{"formula": "KCuTiS3 (potassium copper titanium sulfide)", "sg": "Pnma", "xc": "r2SCAN meta-GGA", "formation energy from the elements [eV per atom]": -1.31}
{"formula": "Zr3AlN (zirconium aluminum nitride)", "sg": "Cmcm", "xc": "r2SCAN meta-GGA", "formation energy from the elements [eV per atom]": -1.09}
{"formula": "tantalum phosphide (TaP)", "sg": "I41md", "xc": "r2SCAN meta-GGA", "formation energy from the elements [eV per atom]": -1.03}
{"formula": "Zn14As2S17", "sg": "Amm2", "xc": "r2SCAN+rVV10", "formation energy from the elements [eV per atom]": -0.82}
{"formula": "KGeAs", "sg": "R3m", "xc": "HSE06+D3", "formation energy from the elements [eV per atom]": -0.39}
{"formula": "SrHgS2 (strontium mercury sulfide)", "sg": "R-3m", "xc": "r2SCAN meta-GGA", "formation energy from the elements [eV per atom]": -1.30}
{"formula": "Cs2NbO2N", "sg": "Pnma", "xc": "r2SCAN+rVV10", "formation energy from the elements [eV per atom]": -1.97}
{"formula": "NH4SiH2Cl", "sg": "P-1", "xc": "r2SCAN+rVV10", "formation energy from the elements [eV per atom]": -0.44}
{"formula": "Li2InSb", "sg": "Fm-3m", "xc": "HSE06 hybrid DFT", "formation energy from the elements [eV per atom]": -0.43}
{"formula": "1T-palladium diselenide", "xc": "DFT-LDA", "formation energy from the elements [eV per atom]": -0.36}
{"formula": "TiBeB4 (titanium beryllium boride)", "sg": "Immm", "xc": "r2SCAN meta-GGA", "formation energy from the elements [eV per atom]": -0.37}
{"formula": "rhodium oxyhydroxide (RhO(OH))", "sg": "Pmn21", "xc": "optB86b-vdW", "formation energy from the elements [eV per atom]": -0.97}
{"formula": "PbBeSiO4", "sg": "Cc", "xc": "r2SCAN meta-GGA", "formation energy from the elements [eV per atom]": -2.55}
{"formula": "PtAs (platinum arsenide)", "sg": "P63/mmc", "xc": "r2SCAN meta-GGA", "formation energy from the elements [eV per atom]": -0.26}
{"formula": "MgCd3Se4", "sg": "P-43m", "xc": "rev-vdW-DF2", "formation energy from the elements [eV per atom]": -0.75}
{"formula": "ScTe2O5Cl", "sg": "P-1", "xc": "r2SCAN+rVV10", "formation energy from the elements [eV per atom]": -1.84}
{"formula": "Tc6IrSi (technetium iridium silicide)", "sg": "P-6m2", "xc": "r2SCAN meta-GGA", "formation energy from the elements [eV per atom]": -0.20}
{"formula": "carbon tetrachloride (CCl4)", "sg": "I-43m", "xc": "r2SCAN+D4", "formation energy from the elements [eV per atom]": -0.28}
{"formula": "Pd5InSb", "sg": "P4/mmm", "xc": "DFT (PBE)", "formation energy from the elements [eV per atom]": -0.47}
{"formula": "LiCaSiPN4", "sg": "I-4", "xc": "r2SCAN+rVV10", "formation energy from the elements [eV per atom]": -1.28}
{"formula": "erbium phosphate (ErPO4)", "sg": "Cmcm", "observed": "ErPO4 (I41/amd): formation enthalpy = -1985 kJ/mol (powder, 298 K, oxide-melt drop solution calorimetry)", "xc": "r2SCAN meta-GGA", "formation energy from the elements [eV per atom]": -3.29}
{"formula": "SrLuTe2", "sg": "R-3m", "xc": "r2SCAN meta-GGA", "formation energy from the elements [eV per atom]": -1.62}
{"formula": "CaSn2Cl6", "sg": "P-31m", "xc": "r2SCAN meta-GGA", "formation energy from the elements [eV per atom]": -1.62}
{"formula": "Ti-Ta-Cu compound Ti2TaCu2", "sg": "I4/mmm", "xc": "r2SCAN+rVV10", "formation energy from the elements [eV per atom]": -0.07}